First-principles data

With PET-OMAD-S (machine-learned potential), we obtain for trigonal NbSn2S6 (#164) (remark: doubtful: it includes the strain energy of another functional's geometry) an E_f of -0.6 eV atom⁻¹.
With SevenNet-l3i5 (machine-learned potential), we obtain for cubic CaAsO3 (#225) a lowest q = 0 optical phonon frequency ν_opt (minus sign if imaginary) of -222.3 cm-1.
Calculations on hcp niobium with PBE yield a volume of 19 Å3/atom. When Nb (Im-3m) is measured, the volume is 18.56 Å³/atom (diffraction).
With rSCAN, we obtain for hexagonal TiNbN2 (#187) (at 4 GPa) a near-Fermi-level density of states (DOS, window half-width ≈ 0.2 eV) of 0.451 states/eV per atom and an average Fermi velocity of 3.687 10⁵ m/s.
Calculations on tetragonal Fe3Pt2Mn (#123) with PBEsol yield a volume of 13 Å3/atom.
Calculations on orthorhombic lead iron tantalate (#25) ((010) in-plane biaxial strain of +1%) with rSCAN (remark: not the ground state) yield a calculated VBM–CBM gap of 0.0 eV.
With PBEsol, we obtain for tetragonal GeSi3 (#115) ((001)-plane biaxial strain: -4.5%, cell clamped out of plane) an energy difference ΔE with respect to the unstrained lattice of 59.82 meV atom⁻¹ and an average in-plane stress (tensile positive) of -11.26 GPa.
With r2SCAN, we obtain for monoclinic In4Ga2As3Sb3 (#5) a volume of 30 Å3/atom.